{"formula": "orthorhombic Cs2 Pd1 Sb2", "sg": "No. 63", "xc": "HSEsol", "atomic volume [Å³ per atom]": 41.0}
{"formula": "tetragonal Cl4 Cs1 O1 U1", "sg": "No. 124", "xc": "r2SCAN meta-GGA", "modulus of elasticity in shear [GPa]": 9, "Young's modulus [GPa]": 24}
{"formula": "hexagonal Co1 Ga1 Hf1", "sg": "No. 189", "xc": "r2SCAN meta-GGA", "theoretical density [g cm⁻³]": 11.27, "cohesive energy (E_coh) [eV/atom]": 5.16, "DOS(EF) [per eV per atom]": 0.58}
{"formula": "tetragonal Ba3 Cu2 O5 Sc2 Se2", "sg": "No. 139", "xc": "r2SCAN+rVV10", "theoretical density [g cm⁻³]": 6.02, "decomposition energy (negative if stable) [meV per atom]": -19, "cohesive energy (E_coh) [eV/atom]": 5.75}
{"formula": "orthorhombic FeOF (iron oxyfluoride)", "sg": "No. 31", "xc": "r2SCAN+U", "calculated band-gap energy [eV]": 2.81}
{"formula": "TlBiF6", "sg": "R-3m", "xc": "r2SCAN meta-GGA", "theoretical density [g cm⁻³]": 6.32, "decomposition energy (negative if stable) [meV per atom]": 234, "cohesive energy (E_coh) [eV/atom]": 3.29}
{"formula": "orthorhombic Cl3 Cr1 Tl1", "sg": "No. 62", "xc": "r2SCAN+rVV10", "formation energy per atom [eV/atom]": -1.36}
{"formula": "hexagonal Fe3 Ni2 Y1", "sg": "No. 191", "xc": "GGA-PBE", "maximum local magnetic moment [Bohr magnetons]": 2.41, "spontaneous magnetization [T]": 1.06, "absolute spin polarisation at the Fermi level [%]": 49, "energy by which FM order is favored over the best competing order [meV per magnetic atom]": 14}
{"formula": "orthorhombic Nb1 Rh1 Si1", "sg": "No. 62", "xc": "GGA-PBE", "magnetization M [Bohr magnetons per atom]": 0.00}
{"formula": "rhombohedral Cs1 Hg2 Li1 S3", "sg": "No. 160", "xc": "G0W0 from r2SCAN (with r2SCAN's spin-orbit coupling added)", "calculated smallest direct gap from G0W0 with spin-orbit coupling [eV]": 1.57, "calculated offset of the smallest direct gap above the band gap in G0W0 with SOC [eV]": 0.00}
{"formula": "tetragonal Pd5 Rh2 Ru1", "sg": "No. 123", "xc": "GGA-PBE", "formation energy per atom [eV/atom]": 0.01}
{"formula": "orthorhombic B1 H6 Sc1", "sg": "No. 50", "xc": "r2SCAN+D4", "formation energy per atom [eV/atom]": -0.36}
{"formula": "monoclinic Al1 B2 Dy1 O6", "sg": "No. 5", "xc": "HSE06 hybrid DFT", "remark": "4f levels left out", "calculated band-gap energy [eV]": 7.03}
{"formula": "triclinic B2 F7 Na1", "sg": "No. 1", "xc": "r2SCAN meta-GGA", "atomic volume [Å³ per atom]": 13.9}
{"formula": "orthorhombic Pt1 U1", "sg": "No. 63", "xc": "r2SCAN meta-GGA", "formation energy per atom [eV/atom]": -0.84}
{"formula": "cubic Ag3 Er3 Sb4", "sg": "No. 220", "xc": "HSE06 hybrid DFT", "remark": "4f levels left out", "calculated band-gap energy [eV]": 0.95}
{"formula": "orthorhombic Cs1 Cu1 Se1", "sg": "No. 63", "xc": "GGA-PBE", "atomic volume [Å³ per atom]": 43.1}
{"formula": "trigonal Mo1 P3 S2", "sg": "No. 164", "xc": "r2SCAN+rVV10", "formation energy per atom [eV/atom]": -0.47}
{"formula": "tetragonal B4 Re4 Y1", "sg": "No. 86", "xc": "r2SCAN meta-GGA", "magnetization M [Bohr magnetons per atom]": 0.00}
{"formula": "gamma-iron orthosilicate", "sg": "No. 227", "xc": "r2SCAN+U", "modulus of elasticity in shear [GPa]": 66, "Young's modulus [GPa]": 178, "lab value": "shear modulus = 73.6 GPa (ultrasonic interferometry); Fe2SiO4 (Pnma): Young's modulus = 141 GPa (296 K, from the bulk modulus and Poisson's ratio measured by Chung)"}
{"formula": "NaAuS2", "sg": "P4/mbm", "xc": "r2SCAN meta-GGA", "formation energy per atom [eV/atom]": -0.57}
{"formula": "monoclinic Ag1 Bi3 Ca3 Mn1", "sg": "No. 9", "xc": "r2SCAN+rVV10", "theoretical density [g cm⁻³]": 6.65, "decomposition energy (negative if stable) [meV per atom]": 14, "cohesive energy (E_coh) [eV/atom]": 3.32}
{"formula": "TmPt2", "sg": "Fd-3m", "xc": "GGA-PBE", "atomic volume [Å³ per atom]": 18.6, "lab value": "volume = 17.97 Å³/atom (diffraction)"}
{"formula": "hexagonal S6 Sc1 Tl1 Zr2", "sg": "No. 193", "xc": "r2SCAN+rVV10", "theoretical density [g cm⁻³]": 3.82, "decomposition energy (negative if stable) [meV per atom]": 15, "cohesive energy (E_coh) [eV/atom]": 5.41}